We ran DFT (r2SCAN) on a (010)-oriented surface of orthorhombic sodium chromate(VI) (without spin polarization) and found that its surface energy is 0.33 J m⁻².

We ran PET-MAD, on structures that it relaxed and DFT didn't on the Cu7Ge2 (310) surface [No. 12] (remark: on (310), next to Cu) and found that its MLIP activation barrier Ea for H2 dissociation from the gas phase at MLIP-optimized geometries is 0.38 eV, its transition-state energy ETS for dissociative adsorption of H2 (ML force field for both relaxation and energies) is 0.38 eV and its H2 dissociation final-state energy EFS (adjacent fragments, ML potential energies and geometries) is -0.73 eV.

We ran DFT (r2SCAN) on Co3Fe [No. 221] and found that its total magnetic moment per atom is 2.04 μB/atom.

When SnSr2Se3 [No. 12] is calculated with hybrid DFT (HSE06), the calculated band gap Eg is 2.42 eV.

When Ta7Mn3O20 [No. 65] is calculated with DFT (r2SCAN) (remark: the magnetic order is undecided), the total magnetic moment per atom is 0.47 μB/atom.

When In2RhZr7 [No. 123] is calculated with DFT (r2SCAN), the calculated band gap Eg is 0.00 eV.

We ran DFT (r2SCAN) on Ti8C3N4 [No. 212] and found that its ΔEf is -1.53 eV atom⁻¹.

When AgLa15O24 [No. 87] is calculated with DFT (r2SCAN), the density is 6.29 g/cc, the energy above the lowest-energy combination of other phases is 20 meV atom⁻¹ and the crystal binding energy relative to isolated atoms is 6.70 eV atom⁻¹.

We ran DFT (r2SCAN) on the Ga8Ge (131) surface [No. 69] and found that its surface energy is 0.49 J m⁻².

We ran DFT (r2SCAN) on GaY2Si [No. 11] and found that its incompressibility is 82 GPa.

When HgB4As4S [No. 82] is calculated with r2SCAN+rVV10, the ΔEf is 0.16 eV atom⁻¹.

Measurements on MgZnO2 (alloy, P63mc) find a band gap of 4.5 eV (film). We ran HSEsol on MgZnO2 [R-3m] and found that its calculated minimum direct band gap is 4.97 eV, its density is 5.44 g/cc and its energy above the lowest-energy combination of other phases is 50 meV atom⁻¹.

We ran DFT (r2SCAN) on Cu3TaPo4 [No. 215] and found that its mean atomic volume is 28.3 Å3/atom.

We ran DFT (r2SCAN) on Mn10B4AsP [No. 97] and found that its modulus of rigidity (G) is 126 GPa and its Young modulus is 300 GPa.

We ran r2SCAN+U on VSi2O6 [P-1] and found that its density is 3.03 g/cc and its energy above the lowest-energy combination of other phases is 20 meV atom⁻¹.

When the Ta2Ti3Zn2O13 (001) surface [No. 2] is calculated with DFT (r2SCAN), the surface energy is 1.07 J m⁻².